Computed values

Task: estimate the DFT-PBEsol result for Y<sub>3</sub>CuAg<sub>2</sub>Al<sub>3</sub> in P-62m, hexagonal.
Answer: volume per atom 20 Å³ per atom

Task: estimate the PET-OMat-S (machine-learned potential) result for VRhCoIr in Pmmm, orthorhombic.
Answer: volume per atom 13 Å³ per atom

Q: What does DFT (r2SCAN) give for SrPbSn<sub>2</sub>O<sub>6</sub> in I-42m, tetragonal (+1.5% (100) biaxial strain)?
A: The volume per atom is 14 Å³ per atom.

Task: estimate the hybrid DFT (HSE06) result for Sc4SbTe3 in Pmm2.
Answer: volume per atom 26 Å³ per atom

Q: What does SevenNet-l3i5 (machine-learned potential) give for Ca<sub>2</sub>PdAu<sub>3</sub>In<sub>2</sub> in P3m1, trigonal (under 4 GPa pressure)?
A: The volume per atom is 21 Å³ per atom.

Task: estimate the DFT (LDA) result for CSe<sub>2</sub> in P-3m1, trigonal.
Answer: volume per atom 16 Å³ per atom

Task: estimate the r2SCAN+D3(BJ) result for C<sub>18</sub>H<sub>16</sub>N<sub>2</sub>O<sub>4</sub> in P-1, triclinic.
Answer: volume per atom 9 Å³ per atom
As measured, it has a volume of 9.92 Å³/atom (293 K, diffraction).

Task: estimate the MACE-MPA-0 (machine-learned potential) result for bcc Ag (uniaxially strained by +3.6% along [001]).
Answer: volume per atom 18 Å³ per atom
Experiment gives unstrained Ag (Fm-3m) a volume of 16.87 Å³/atom (diffraction).

Task: estimate the PET-OMat-S (machine-learned potential) result for Ba<sub>3</sub>SrGe<sub>2</sub>O<sub>6</sub> in P-3m1, trigonal (-2% (10-10) biaxial strain).
Answer: volume per atom 19 Å³ per atom

Q: What does DFT (r2SCAN) give for B<sub>5</sub>PAs<sub>2</sub>Sb<sub>2</sub> in I-4m2, tetragonal?
A: The volume per atom is 15 Å³ per atom.

Q: What does DFT-PBEsol give for Ni<sub>7</sub>Cu<sub>2</sub> in P-62m, hexagonal?
A: The volume per atom is 11 Å³ per atom.

Task: estimate the vdW-DF-cx result for F in I4/m, tetragonal.
Answer: volume per atom 16 Å³ per atom

Task: estimate the DFT-PBEsol result for Y<sub>2</sub>Sn<sub>3</sub> in Cmcm, orthorhombic.
Answer: volume per atom 27 Å³ per atom

Task: estimate the DFT (r2SCAN) result for Pd<sub>2</sub>AgCu<sub>3</sub> in Fddd, orthorhombic.
Answer: volume per atom 14 Å³ per atom

Q: What does hybrid DFT (HSE06) give for Sr<sub>6</sub>In<sub>2</sub>O in Fm-3m, cubic (uniaxially strained by -0.5% along [111])?
A: The volume per atom is 34 Å³ per atom.

Task: estimate the DFT-PBEsol result for Eu<sub>2</sub>Rh<sub>2</sub>Al<sub>8</sub>SiGe<sub>3</sub> in I4mm, tetragonal (under 16 GPa pressure).
Answer: volume per atom 16 Å³ per atom

Q: What does DFT-PBEsol give for GdY<sub>3</sub>Ga<sub>4</sub>O<sub>12</sub> in Pm, monoclinic?
A: The volume per atom is 11 Å³ per atom.

Q: What does DFT-PBEsol give for MnCr2PbSe6 in R3?
A: The volume per atom is 21 Å³ per atom.

Task: estimate the DFT-PBEsol result for Tl<sub>2</sub>LiMnH<sub>6</sub> in P-3m1, trigonal (under 4 GPa pressure).
Answer: volume per atom 10 Å³ per atom

Task: estimate the DFT (r2SCAN) result for Rh<sub>3</sub>Zn<sub>2</sub>As in P-3m1, trigonal.
Answer: volume per atom 14 Å³ per atom

Task: estimate the DFT (r2SCAN) result for Ba<sub>4</sub>AsS<sub>3</sub> in Pm-3m, cubic (+3.6% (111) biaxial strain).
Answer: volume per atom 35 Å³ per atom

Task: estimate the DFT (r2SCAN) result for Rb<sub>3</sub>SbF<sub>6</sub> in R3, rhombohedral.
Answer: volume per atom 20 Å³ per atom

Task: estimate the DFT (r2SCAN) result for Mg2C3 in Pnnm.
Answer: volume per atom 12 Å³ per atom

Task: estimate the PET-OMat-S (machine-learned potential) result for CoPtNiSi3 in Pmm2 (-1% biaxial strain in the (100) plane) (remark: doubtful: it relaxed to a cell whose proportions differ from the given one's by over 8%).
Answer: volume per atom 14 Å³ per atom